First-principles data

Calculations on BeCN2 in R-3m with G0W0@r²SCAN yield a minimum direct G0W0 band gap (r2SCAN starting point) of 6.23 eV and a minimum direct gap minus fundamental gap from G0W0 on top of r2SCAN of 1.54 eV.
With G0W0@r²SCAN, we obtain for F23H6Li6O3V3Zn in P3 a minimum direct G0W0 band gap (r2SCAN starting point) of 7.29 eV and a minimum direct gap minus fundamental gap from G0W0 on top of r2SCAN of 0.00 eV.
With G0W0@r²SCAN, we obtain for Ti2Ge3SiF18 in P-1 (start: r²SCAN) a minimum direct G0W0 band gap (r2SCAN starting point) of 7.88 eV and a minimum direct gap minus fundamental gap from G0W0 on top of r2SCAN of 0.00 eV.
Calculations on ordered MgSiAs0.5P1.5 in C2 with G0W0@r²SCAN yield a minimum direct G0W0 band gap (r2SCAN starting point) of 2.27 eV and a minimum direct gap minus fundamental gap from G0W0 on top of r2SCAN of 0.00 eV.
With G0W0@r²SCAN, we obtain for Al3Mg3N5 in P2_1/c (start: r²SCAN) a minimum direct G0W0 band gap (r2SCAN starting point) of 4.02 eV and a minimum direct gap minus fundamental gap from G0W0 on top of r2SCAN of 0.00 eV.
Calculations on Li6BeV3O3H6F23 in R3 (start: r²SCAN) with G0W0@r²SCAN yield a minimum direct G0W0 band gap (r2SCAN starting point) of 8.85 eV and a minimum direct gap minus fundamental gap from G0W0 on top of r2SCAN of 0.01 eV.
With G0W0@r²SCAN, we obtain for CsS4Ta in Cc a minimum direct G0W0 band gap (r2SCAN starting point) of 2.52 eV and a minimum direct gap minus fundamental gap from G0W0 on top of r2SCAN of 0.00 eV.
Calculations on B2O3 in Pbcn with G0W0@r²SCAN yield a minimum direct G0W0 band gap (r2SCAN starting point) of 12.29 eV and a minimum direct gap minus fundamental gap from G0W0 on top of r2SCAN of 0.24 eV.
With G0W0@r²SCAN, we obtain for ordered Rb3AsTe0.5Se1.5S2 in P2_1/m a minimum direct G0W0 band gap (r2SCAN starting point) of 3.56 eV and a minimum direct gap minus fundamental gap from G0W0 on top of r2SCAN of 0.03 eV.
With G0W0@r²SCAN, we obtain for LuN4O12Rb in P-42_1c (start: r²SCAN) a minimum direct G0W0 band gap (r2SCAN starting point) of 8.38 eV and a minimum direct gap minus fundamental gap from G0W0 on top of r2SCAN of 0.00 eV.
Calculations on TiGeF6 in P213 (start: r²SCAN) with G0W0@r²SCAN yield a minimum direct G0W0 band gap (r2SCAN starting point) of 7.49 eV and a minimum direct gap minus fundamental gap from G0W0 on top of r2SCAN of 0.10 eV.
With G0W0@r²SCAN, we obtain for H11N30ReSi18 in P1 a minimum direct G0W0 band gap (r2SCAN starting point) of 4.87 eV and a minimum direct gap minus fundamental gap from G0W0 on top of r2SCAN of 0.00 eV.
Calculations on Cl2HgYb in P-3m1 (start: r²SCAN) with G0W0@r²SCAN yield a minimum direct G0W0 band gap (r2SCAN starting point) of 1.32 eV and a minimum direct gap minus fundamental gap from G0W0 on top of r2SCAN of 0.00 eV.
Calculations on CsBaSi2NH6F22 in P1 (start: r²SCAN) with G0W0@r²SCAN yield a minimum direct G0W0 band gap (r2SCAN starting point) of 10.80 eV and a minimum direct gap minus fundamental gap from G0W0 on top of r2SCAN of 0.00 eV.
Calculations on CsF20In3NO2Sc3 in P-1 (start: r²SCAN) with G0W0@r²SCAN yield a minimum direct G0W0 band gap (r2SCAN starting point) of 8.61 eV and a minimum direct gap minus fundamental gap from G0W0 on top of r2SCAN of 0.04 eV.
Calculations on orthorhombic H2KO4P with G0W0@r²SCAN yield a minimum direct G0W0 band gap (r2SCAN starting point) of 9.30 eV and a minimum direct gap minus fundamental gap from G0W0 on top of r2SCAN of 0.00 eV. Experimentally, H2KO4P (I-42d) has an optical gap of 7.0 eV (approximate one-photon absorption edge).
With G0W0@r²SCAN, we obtain for ordered Hg0.5Zn0.5O in R-3m a minimum direct G0W0 band gap (r2SCAN starting point) of 2.35 eV and a minimum direct gap minus fundamental gap from G0W0 on top of r2SCAN of 0.08 eV.
Calculations on F2Hg in Cmce with G0W0@r²SCAN yield a minimum direct G0W0 band gap (r2SCAN starting point) of 3.53 eV and a minimum direct gap minus fundamental gap from G0W0 on top of r2SCAN of 0.05 eV.
Calculations on LiLuN4O12 in P1 with G0W0@r²SCAN yield a minimum direct G0W0 band gap (r2SCAN starting point) of 8.85 eV and a minimum direct gap minus fundamental gap from G0W0 on top of r2SCAN of 0.00 eV.
Calculations on Ag3AuTe2 in I4_132 (start: r²SCAN) with G0W0@r²SCAN yield a minimum direct G0W0 band gap (r2SCAN starting point) of 0.66 eV and a minimum direct gap minus fundamental gap from G0W0 on top of r2SCAN of 0.00 eV. In experiments on it, the band gap is 0.58 eV (cubic petzite, powder, 300 K, UV-Vis-NIR diffuse reflectance).